## SnCdCuAgSe$_2$S$_2$ (P$\bar{4}$), (2+2) SL
MACE-MPA-0 (machine-learned potential) results
B$_0$: 48 GPa

## Ti$_2$ON (P$\bar{6}$2m), (1+1) SL
SevenNet-l3i5 (machine-learned potential) results
B$_0$: 172 GPa

## Cs$_2$Cd$_2$SbBi (P4mm)
PET-OMat-S (machine-learned potential) results
B$_0$: 15 GPa

## CdAgCuAuSc$_4$ (R$\bar{3}$m), (2+2) SL
SevenNet-0 (machine-learned potential) results
B$_0$: 81 GPa

## CrMnB$_4$ (P6/mmm), (2+2) SL
r²SCAN results
remark: doubtful
B$_0$: 216 GPa

## Tb2CuInC (P4/mmm)
SevenNet-0 (machine-learned potential) results
B$_0$: 86 GPa

## HfZrCuAgSn4 (Pmm2), 1 + 1 superlattice
PET-OMat-S (machine-learned potential) results
B$_0$: 88 GPa

## HfFeAg4 (F-43m)
SevenNet-0 (machine-learned potential) results
B$_0$: 135 GPa

## Al$_2$YLaO$_6$ (P4/mmm), (1+1) SL
PBEsol results
B$_0$: 212 GPa

## Al$_4$Y$_6$CdMg (P4/mmm), (1+1) SL
PET-OMat-S (machine-learned potential) results
B$_0$: 57 GPa

## Fe$_2$Mn$_2$Sc$_4$Si$_3$Ge (Pm), (2+2) SL
PET-OMat-S (machine-learned potential) results
B$_0$: 109 GPa

## FeMnNi$_2$ (P4/mmm), (1+1) SL
MEAM (force field) results
remark: not the ground state
B$_0$: 169 GPa

## Ga$_4$P$_2$AsSb (I$\bar{4}$)
GFN1-xTB (tight binding) results
B$_0$: 63 GPa

## Ni$_5$Cu$_5$Ti$_2$ (Pmma), (2+2) SL
PBEsol results
B$_0$: 186 GPa

## ZrHfCS (P$\bar{6}$m2)
PET-OMAD-S (machine-learned potential) results
B$_0$: 165 GPa

## hcp Au (P6$_3$/mmc)
r²SCAN results
B$_0$: 151 GPa
lab value: Au (fcc, Fm-3m): bulk modulus 173.2 GPa (293 K)

## VCuIn (P4/nmm)
PET-OMat-S (machine-learned potential) results
B$_0$: 114 GPa

## BaSi$_2$ (P6/mmm)
PBEsol results
remark: doubtful: differences from other cells or methods may come from unequal k-meshes, smearings or other settings
B$_0$: 56 GPa
lab value: BaSi2 (Pnma): bulk modulus 27.94 GPa (powder, high-pressure X-ray diffraction)

## Fe$_6$WMo (C2/m), (2+2) SL
PET-OMat-S (machine-learned potential) results
B$_0$: 184 GPa

## RuFeLa$_2$Ge$_2$ (P$\bar{4}$m2), (1+1) SL
r²SCAN results
B$_0$: 70 GPa

## GaAlSc$_2$N$_4$ (Pm), (1+1) SL
r²SCAN results
B$_0$: 163 GPa

## Bi$_2$HgAgSr$_2$ (P3m1), (1+1) SL
PET-MAD-S 1.6 (machine-learned potential) results
B$_0$: 35 GPa

## Zn$_2$Cs$_2$AsP (P$\bar{3}$m1), (2+2) SL
PET-OMAD-S (machine-learned potential) results
B$_0$: 33 GPa

## SnInAg$_6$ (Cmme), (2+2) SL
PET-OMat-S (machine-learned potential) results
B$_0$: 71 GPa